Computed values

Within r²SCAN, O7Pa2Pb2 [No. 227] is found to have a magnetic moment of 0.00 μB per atom.
Ca3MoO6 [No. 148] was studied in HSE, where its magnetic moment equals 0.00 μB per atom.
CeRuSn [C2/m] was studied in r²SCAN+rVV10, where its magnetic moment equals 0.00 μB per atom. Measurements on CeRuSn (C2/m) find a saturation moment per atom of 0.2367 μB (monoclinic CeCoAl-type 3c superstructure, single crystal, along c, 1.8 K, vibrating sample magnetometry).
C2F6MgO6Se2 [No. 148] was studied in HSE06+D3, where its magnetic moment equals 0.00 μB per atom.
Ir7N16W [No. 1] was studied in r²SCAN, where its magnetic moment equals 0.08 μB per atom.
Within r²SCAN, schiavinatoite (BNbO4) is found to have a magnetic moment of 0.00 μB per atom.
Within HSE, LuGaO3 [P63cm] is found to have a magnetic moment of 0.00 μB per atom.
Within r²SCAN, GeMg2Pt [No. 194] is found to have a magnetic moment of 0.00 μB per atom.
Within r²SCAN, PbAs2O6 [P-31m] is found to have a magnetic moment of 0.00 μB per atom.
NbO48Sr24W7 [No. 2] was studied in r²SCANh (remark: the magnetic order is undecided), where its magnetic moment equals 0.01 μB per atom.
Within r²SCAN+rVV10, GeN3Sc4 [No. 194] is found to have a magnetic moment of 0.00 μB per atom.
Within GGA-PBEsol, Ge3Ti5 [No. 193] is found to have a magnetic moment of 0.00 μB per atom.